According to PW91, BaCu2PBr (I4mm) has a calculated VBM–CBM gap of 0.19 eV. At the GGA-PBE level, ordered AlP<sub>0.25</sub>As<sub>0.5</sub>Sb<sub>0.25</sub> (P3m1, trigonal) (remark: without LO-TO splitting) shows a highest Γ-point phonon frequency of 421 cm^-1. At the WC level, Mn2PtNi5 (Pmmm) (+2% uniaxial strain along [100], other dimensions held) shows a density of electronic states g(E) within roughly 0.2 eV on either side of the Fermi level of 1.111 states/eV per atom, a spin polarization near E<sub>F</sub> of 14.82 % and a highest spin magnetic moment among all atomic sites of 3.141 μB. According to GGA-PBEsol, AlTa<sub>8</sub>TiC<sub>6</sub> (P-6m2, hexagonal) has a volume per atom of 12.8 Å³ per atom. At the revTPSS level, Ni<sub>3</sub>Co<sub>3</sub>FeMn (P-4m2, tetragonal) (+2% (001) biaxial strain) shows a density of electronic states g(E) within roughly 0.2 eV on either side of the Fermi level of 0.942 states/eV per atom, a spin polarization near E<sub>F</sub> of -39.83 % and a highest spin magnetic moment among all atomic sites of 3.115 μB. According to r2SCAN meta-GGA, MnHfSr<sub>2</sub>O<sub>6</sub> (P4/mmm, tetragonal) (P4/mmm starting geometry) (remark: not the ground state) has a highest spin magnetic moment among all atomic sites of 2.865 μB. According to GGA-PBEsol, BaSrZr2O6 (Amm2) has a ΔH<sub>f</sub> of -3.36 eV/atom. According to rigid-ion Morse (force field), GeO<sub>2</sub> (germanium(IV) oxide) (I4<sub>1</sub>/amd, tetragonal) has a volume per atom of 10.2 Å³ per atom. In experiments on GeO2 (P42/mnm), the volume is 9.23 Å³/atom (diffraction). At the r2SCAN meta-GGA level, AgLaO<sub>2</sub> (P6<sub>3</sub>/mmc, hexagonal) (under 20 GPa) shows a calculated VBM–CBM gap of 3.33 eV. At the GGA-PBEsol level, AlInO<sub>3</sub> (R-3, rhombohedral) shows an electron band mass of 0.27 m_0. According to PBE+rVV10L, TlCsHBr (P4mm, tetragonal) has a hole effective mass (harmonic mean over directions) of 0.754 m_0. According to r2SCAN meta-GGA, Co<sub>3</sub>La<sub>2</sub> (Cmce, orthorhombic) (under uniaxial strain of +2% in the [100] direction) has a magnetic moment per atom of 0.64 μB/atom. According to r2SCAN meta-GGA, Zn<sub>2</sub>Ca (P6/mmm, hexagonal) (+2% (0001) biaxial strain, out-of-plane dimension fixed) has a density of electronic states g(E) within roughly 0.2 eV on either side of the Fermi level of 0.627 states/eV per atom, a mean carrier speed at the Fermi energy of 6.193 10⁵ m/s and an average in-plane stress (σ<sub>xx</sub> + σ<sub>yy</sub>)/2 (tensile > 0) of 2.273 GPa. According to GGA-PBEsol, a sheet of WNbS<sub>2</sub>Se<sub>2</sub> has a WF of 5.67 eV. At the GGA-PBE level, Ga<sub>2</sub>BAsSb<sub>2</sub> (Imm2, orthorhombic) shows a volume per atom of 23.9 Å³ per atom. At the GGA-PBE level, Sr2PbTiO6 (P4/mmm) shows a calculated direct band gap of 1.182 eV.